Computed values

| Compound | Symmetry | System | Method | Remark | Result | experimental value |
|---|---|---|---|---|---|---|
| InMg4PSe4 | P3m1, trigonal | - | r2SCAN+rVV10 | - | cell volume per atom 26 Å³ per atom | - |
| Sr4Sb2O9 | P21/c | start: r²SCAN | G0W0 from r2SCAN | - | lowest direct r2SCAN+G0W0 bandgap 4.02 eV; smallest vertical gap minus band gap by single-shot GW on r2SCAN orbitals 0.00 eV | - |
| Bi3Fe | Pnma, orthorhombic | (103) slab | r2SCAN+rVV10 | - | work function Φ 4.0 eV | - |
| Cs2K2PtC2I2 | C2/m | - | r2SCAN+rVV10 | - | theoretical band-gap energy 1.1 eV | - |
| Mo2Co2Te2O13 | P1, triclinic | - | r2SCAN+U+rVV10 | - | compression modulus 38 GPa | - |
| Al4Cu3LiTe8 | P-4, tetragonal | light: 520, lifetime: 1, gap: HSE06, bands: semilocal | a photovoltaic cell's simulation (drift-diffusion, with HSE06's gap and AMSET on r2SCAN's bands) | - | ηPV (520 nm laser illumination) 59.3 %; Voc (520 nm laser) 1.75 V; short-circuit responsivity under a 520 nm laser 391 mA/W; fill factor (FF) under a 520 nm laser 87 % | - |
| Au3V2P3 | Pmmn, orthorhombic | - | r2SCAN+rVV10 | - | formation energy per atom -0.4 eV/atom | - |
| W2Ge | Pmma, orthorhombic | - | DFT (r2SCAN) | - | ρ 13.22 g cm⁻³; energy relative to competing phases 97 meV per atom; cohesive energy 6.51 eV/atom; N(EF) 0.33 per eV per atom | - |
| ScLaSb | I4/mmm, tetragonal | no spin | r2SCAN+rVV10 | - | rigidity modulus 35.3 GPa; Young's modulus 90.3 GPa | - |
| ZrRh4Ir | P4/mmm | (113) surface | DFT (r2SCAN) | - | specific surface energy 2.3 J m-2 | - |
| Sn4AlRu3 | P-4n2, tetragonal | no spin | r2SCAN+rVV10 | - | ρ 9.34 g cm⁻³; cohesive energy 4.93 eV/atom; N(EF) 0.602 per eV per atom | - |
| Bi2O2Se | I4/mmm, tetragonal | - | DFT (r2SCAN) | - | formation energy per atom -1.0 eV/atom | formation enthalpy -438 kJ/mol (give or take 0.035, at 298 K, from decomposition pressures) |
| AlTc7 | P-6m2, hexagonal | no spin | DFT (r2SCAN) | - | ρ 10.43 g cm⁻³; cohesive energy 6.00 eV/atom; N(EF) 0.728 per eV per atom | - |
| Mo2ZnO7 | C2/c, monoclinic | - | hybrid DFT (HSE06) | - | theoretical band-gap energy 3.7 eV | - |
| CuSbSe | Pmn21, orthorhombic | - | DFT (r2SCAN) | - | cell volume per atom 21 Å³ per atom | - |
| FeNi2SbO6 | R3, rhombohedral | - | hybrid DFT (HSE06) | - | net magnetization 0.5 μ_B/atom | - |
| Ru2TiO6 | Pbcn, orthorhombic | - | DFT (r2SCAN) | - | largest local moment 0.99 μB; net magnetization 0.00 T; lowest energy among non-FM spin configurations, referenced to FM -92 meV per magnetic atom | - |
| Ga2TeSe | R3m, rhombohedral | - | G0W0 with spin-orbit coupling | - | theoretical band-gap energy 1.4 eV | GaTe0.5Se0.5 (alloy, monoclinic, C2/m): band gap 1.8 eV (nanostructure, photoluminescence) |
| SnRuSi2As5 | Pbca, orthorhombic | - | r2SCAN+rVV10 | - | formation energy per atom -0.1 eV/atom | - |
| FeO | I-4m2, tetragonal | - | r2SCAN+U | the magnetic order is undecided | largest local moment 3.30 μB; net magnetization 0.00 T | FeO (Fm-3m): ordered moment 4.03 μB (for Fe, for the composition Fe₀.₉₉O, at 8 K, by neutron diffraction, on a powder) |
| Ni7O8 | Fm-3m, cubic | - | r2SCAN+U | - | ρ 6.27 g cm⁻³; energy relative to competing phases -15 meV per atom | - |
| VMnBO4 | Pnma, orthorhombic | - | r2SCAN+U | the magnetic order is undecided | net magnetization 0.0 μ_B/atom | - |
| NiAs2S4 | Pnma, orthorhombic | - | r2SCAN+rVV10 | - | ρ 3.88 g cm⁻³; energy relative to competing phases 41 meV per atom; cohesive energy 3.58 eV/atom | - |
| SrYGaTe4 | P-1 | - | DFT (r2SCAN) | - | ρ 4.85 g cm⁻³; energy relative to competing phases 70 meV per atom; cohesive energy 3.82 eV/atom | - |
| Co9Ta2Hf | P-3m1, trigonal | - | DFT (r2SCAN) | - | compression modulus 231 GPa | - |
| MgSb2S4 | C2/m, monoclinic | - | r2SCAN+rVV10 | - | ρ 3.64 g cm⁻³; energy relative to competing phases 9 meV per atom; cohesive energy 3.52 eV/atom | - |
| VSI | C2/m, monoclinic | - | r2SCAN+rVV10 fit to orders | - | width of the magnon spectrum from mapping the energies of magnetic orders onto a spin model 475 meV; paramagnetic Curie temperature θp by total-energy mapping of magnetic orders 1049 K; mean-field magnetic ordering temperature from energy mapping 1049 K | - |
| LaYMo2N6 | Pbca | - | DFT (r2SCAN) | - | cell volume per atom 15 Å³ per atom | - |
| Al4FeZr | Cmme, orthorhombic | - | DFT (r2SCAN) | - | ρ 4.53 g cm⁻³; energy relative to competing phases 47 meV per atom; cohesive energy 4.53 eV/atom; N(EF) 0.42 per eV per atom | - |
| VBiO4 | C2/c, monoclinic | - | DFT (r2SCAN) | - | rigidity modulus 34 GPa; Young's modulus 89 GPa | - |
| Ni2Mn | I4/mmm, tetragonal | compare: mixture | DFT (PBEsol) | - | V_PBEsol 10.74 Å³ per atom; E_f (PBEsol) -0.050 eV/atom; maximum local magnetic moment (PBEsol) 2.64 μB | - |
| Na4MnO4 | P-1 | - | r2SCAN+U | the magnetic order is undecided | largest local moment 2.38 μB; net magnetization 0.29 T; lowest energy among non-FM spin configurations, referenced to FM 0.0 meV per magnetic atom | - |